Calculated properties

With DFT-r2SCAN, we obtain for the (100) surface of Ba2AgGa7 [P-4m2] a surface energy of 0.78 J/m².
With DFT-HSE06, we obtain for Rh16W7SeO48 [Fmmm] a computed band gap of 0.96 eV.
Calculations on Fe3Sn7 [Im-3m] with DFT-r2SCAN yield a volume of 21.0 Å³ per atom.
With DFT-r2SCAN, we obtain for AgZnPO4 [P21/c] a net moment of 0.00 μB per atom.
Calculations on Cd6SnO8 [Fm-3m] with the RPA on formation and cohesion (on r2SCAN's orbitals) (remark: from white Sn) yield a formation energy by the RPA of -1.40 eV per atom.
Calculations on a neutral O vacancy in Pb2HfTiO6 [I4mm] (O-rich) with r2SCAN+U yield a defect formation energy of 5.42 eV.
With DFT-r2SCAN, we obtain for Ba6Ru3O12Cl2 [P-3m1] an energy of formation of -2.32 eV per atom.
Calculations on Fe6GaAl5 [C2/m] with DFT-r2SCAN yield a volume of 12.7 Å³ per atom.
Measurements on Ga1.5Al0.5O3 (alloy, monoclinic beta, C2/m) find a band gap of 5.15 eV (film, XPS energy loss onset). With DFT-HSE06, we obtain for ordered Ga1.5Al0.5O3 [R-3] a computed least direct gap of 5.42 eV.
With r2SCAN+rVV10, we obtain for La4CuO7 [C2/m] a bulk modulus of 133 GPa.
With r2SCAN+rVV10, we obtain for rhombohedral PrAlO3 (remark: 4f moments left out) a net moment of 0.00 μB per atom.
Calculations on Nd2Hf2O7 pyrochlore with DFT-HSE06 (remark: 4f moments left out) yield a net moment of 0.00 μB per atom.